Simulation summary

DFT (PBE) run on SrSnO3 (strontium stannate) (P4/mbm, no. 127), (001) plane strained biaxially by -2.25% finished: V/N = 13.4 A^3/atom [observed: unstrained SrSnO3 (Pnma): volume = 13.13 Å³/atom (diffraction)]
DFT (PBEsol) run on La2TaAsO8 (Cm, no. 8) finished: V/N = 12.7 A^3/atom
DFT (PBEsol) run on SnSi5C6 (R3, no. 146), (0001) plane strained biaxially by +1.6% finished: V/N = 11.5 A^3/atom
DFT (PBE) run on antifluorite potassium hexachlororhenate (remark: not the ground state) finished: V/N = 28.3 A^3/atom [observed: volume = 26.64 Å³/atom (diffraction)]
PET-OMat-S (machine-learned potential) run on ordered Sn0.375Si0.625 (Cmm2, no. 35) finished: V/N = 25.7 A^3/atom
revPBE run on Au (gold) finished: V/N = 18.3 A^3/atom [observed: volume = 16.88 Å³/atom (293 K, diffraction)]
DFT (PBEsol) run on BaSrTi2O6 (Pmm2), at 3 GPa finished: V/N = 12.0 A^3/atom
PET-OMAD-S (machine-learned potential) run on AlB2-type MgB2 (P6/mmm) finished: V/N = 9.5 A^3/atom [observed: volume = 9.68 Å³/atom (diffraction)]
DFT (PBE) run on ordered PtNiSi0.5Ge1.5 (Pm, no. 6), uniaxially strained by +2.4% along [010] finished: V/N = 15.1 A^3/atom
MACE-MPA-0 (machine-learned potential) run on PtCo7Ge7Si (Cm, no. 8) finished: V/N = 13.5 A^3/atom
Vashishta (force field) run on 14H-silicon carbide (P3m1, no. 156), (10-10) plane strained biaxially by -3% finished: V/N = 9.9 A^3/atom [observed: unstrained SiC (P3m1): volume = 10.35 Å³/atom (diffraction)]
Buckingham (force field) run on TiO2 (titanium dioxide) (Fd-3m, no. 227), (001) plane strained biaxially by +1.2% finished: V/N = 25.6 A^3/atom [observed: unstrained TiO2 (P42/mnm): volume = 10.40 Å³/atom (diffraction)]